{"compound": "Hg2Zn3S4Te", "space_group": "R3m", "method": "PET-OMAD-S (machine-learned potential)", "energy of formation [eV per atom]": -0.47}
{"compound": "rock-salt HgO", "space_group": "Fm-3m", "system": "started as rocksalt", "method": "MS-PBEl", "reflectance at 589 nm [%]": 29.89, "refractive index at 589 nm": 2.812, "extinction coefficient at 589 nm": 1.230, "refractive index at 193 nm": 1.166, "extinction coefficient at 193 nm": 1.363, "experiment": "HgO (montroydite, Pnma): refractive index 2.5 (at 589 nm)"}
{"compound": "NiAs-type TiTe", "method": "OFR2", "energy of formation [eV per atom]": -0.68}
{"compound": "triclinic C22H12Te4", "space_group": "P-1", "method": "DD-RSH-CAM+SOC", "computed smallest direct gap [eV]": 2.101}
{"compound": "monoclinic Ni3Pt3Ge4", "space_group": "Cm", "system": "at 10 GPa", "method": "DFT (LDA)", "density of states within about 0.2 eV of the Fermi level [states/eV per atom]": 0.404}
{"compound": "In3GaAl2As6", "space_group": "C222", "method": "AM05", "remark": "doubtful: it includes the strain energy of another functional's geometry", "energy of formation [eV per atom]": -0.30}
{"compound": "rhombohedral AlGa3BN5", "space_group": "R3m", "method": "DFT-HSE06", "mean electron mass [electron masses]": 0.28}
{"compound": "Ca2ScBiSn2O9", "space_group": "Cmmm", "method": "DFT-HSE06", "computed smallest direct gap [eV]": 3.859, "median energy of the optical transitions [eV]": 7.827}
{"compound": "rhombohedral BiCo2MgO6", "space_group": "R3", "method": "DFT-r2SCAN", "volume [Å³ per atom]": 10.1}
{"compound": "triclinic TiGeSe4O12", "space_group": "P-1", "method": "DFT-PBEsol", "energy of formation [eV per atom]": -1.38}
{"compound": "orthorhombic IrCr2", "space_group": "Cmcm", "method": "DFT-PBEsol", "remark": "doubtful: the average over energy may be far from the value at the Fermi level itself, and can even change the other way", "density of states within about 0.2 eV of the Fermi level [states/eV per atom]": 1.212}
{"compound": "rhombohedral ordered LaP0.8Sb0.2", "space_group": "R-3m", "method": "vdW-DF2", "remark": "doubtful: it includes the strain energy of another functional's geometry", "energy of formation [eV per atom]": -1.56}
{"compound": "monoclinic ordered Sn1.5Si1.5N4", "space_group": "C2", "system": "+0.5% uniaxial strain along [001]", "method": "DFT-HSE06", "lattice constant a [Å]": 9.701, "lattice constant b [Å]": 7.000, "lattice constant c [Å]": 6.787, "density [g/cm³]": 5.461, "mean distance to the nearest neighbour [Å]": 1.795, "shortest distance from Si to its first shell of neighbours [Å]": 1.702}
{"compound": "Ca5BiPO2", "space_group": "Cm", "method": "DFT-r2SCAN", "onset of strong absorption (10 per μm) [eV]": 2.381, "reflectance at 589 nm [%]": 27.30, "refractive index at 589 nm": 3.175, "extinction coefficient at 589 nm": 0.197, "refractive index at 193 nm": 1.425, "extinction coefficient at 193 nm": 1.553}
{"compound": "monoclinic Al4CuNi4Ir", "space_group": "Cm", "system": "+1.5% biaxial strain in the (100) plane", "method": "DFT-PBEsol", "lattice constant a [Å]": 13.25, "lattice constant b [Å]": 3.934, "lattice constant c [Å]": 5.097, "density [g/cm³]": 8.172, "mean distance to the nearest neighbour [Å]": 2.453, "shortest distance from Cu to its first shell of neighbours [Å]": 2.511}
{"compound": "LuAu3As2", "space_group": "C2/m", "system": "at 5 GPa", "method": "DFT-PBEsol", "volume [Å³ per atom]": 18.6}
{"compound": "trigonal TiVCrN3", "space_group": "P3m1", "method": "SevenNet-0 (machine-learned potential)", "remark": "not the ground state", "energy of formation [eV per atom]": -1.09}
{"compound": "tetragonal C", "space_group": "I4/mmm", "method": "DFT (LDA)", "volume [Å³ per atom]": 6.6, "experiment": "C (Fd-3m): volume 5.67 Å³/atom (diffraction)"}
{"compound": "WGe2", "space_group": "Fddd", "method": "DFT-r2SCAN", "remark": "doubtful", "extinction coefficient at 589 nm": 3.278}
{"compound": "Zr4CrN5", "space_group": "R-3m", "system": "+3.6% uniaxial strain along [0001]", "method": "DFT-PBEsol", "lattice constant a [Å]": 3.153, "lattice constant c [Å]": 39.28, "density [g/cm³]": 7.171, "mean distance to the nearest neighbour [Å]": 2.226, "shortest distance from N to its first shell of neighbours [Å]": 2.122, "longest distance from N to its first shell of neighbours [Å]": 2.292}
{"compound": "rhombohedral Hg2Cd3SSe4", "space_group": "R3m", "method": "Stillinger-Weber (force field)", "lowest optical phonon at the zone centre (negative if imaginary) [cm⁻¹]": 33.77}
{"compound": "tetragonal Sn2Pb3Se5", "space_group": "I4/mmm", "system": "+1% biaxial strain in the (001) plane", "method": "MS2", "volume [Å³ per atom]": 28.3}
{"compound": "NiPt3O8", "space_group": "P-3m1", "system": "+2.25% biaxial strain in the (0001) plane, other dimensions held", "method": "r²SCAN+rVV10", "mean distance to the nearest neighbour [Å]": 1.979, "shortest distance from Ni to its first shell of neighbours [Å]": 1.941, "longest distance from Ni to its first shell of neighbours [Å]": 1.941}
{"compound": "AuNi2IO6", "space_group": "R3", "system": "on the lattice of AgNi2IO6", "method": "DFT-HSE06", "remark": "doubtful: the cells may be in different spin or electronic states, so their differences needn't come from the stated change", "largest spin moment on one atom [μB]": 1.699}
{"compound": "trigonal CuPd2Sc3", "space_group": "P-3m1", "method": "DFT-PBEsol", "remark": "without LO-TO splitting", "top optical phonon [cm⁻¹]": 243}
{"compound": "Ruddlesden–Popper Cd2K3F7", "method": "TM", "remark": "doubtful", "hole mass (harmonic mean over directions) [m_e]": 1.331}
{"compound": "HfTiGe2O8", "space_group": "Imm2", "system": "+1.5% biaxial strain in the (001) plane", "method": "HSE12s", "computed band gap [eV]": 3.84}
{"compound": "orthorhombic Mg2C3", "space_group": "Pnnm", "system": "at 6 GPa", "method": "DFT-PBEsol", "volume [Å³ per atom]": 11.8}
{"compound": "tetragonal Mn2B", "space_group": "I4/mcm", "method": "WC", "remark": "doubtful: it includes the strain energy of another functional's geometry", "energy of formation [eV per atom]": -0.47, "experiment": "formation enthalpy -91.6 kJ/mol (tetragonal, 298 K)"}
{"compound": "trigonal OsMnBaO6", "space_group": "P312", "system": "-4.5% biaxial strain in the (0001) plane", "method": "DFT-r2SCAN", "largest spin moment on one atom [μB]": 2.793, "energy relative to the unstrained cell [meV/atom]": 47.34, "mean in-plane stress, positive in tension [GPa]": -11.75}
{"compound": "Ca4TeSF4", "space_group": "Cmmm", "system": "+1.2% uniaxial strain along [010]", "method": "MACE-MPA-0 (machine-learned potential)", "volume [Å³ per atom]": 18.6}
{"compound": "anatase TiO2", "system": "+0.75% shear strain between [001] and [110]", "method": "DFT-PBEsol", "remark": "doubtful", "hole mass (harmonic mean over directions) [m_e]": 1.409, "experiment": "unstrained TiO2 (anatase, I41/amd): hole mass 0.8 m_e (298 K)"}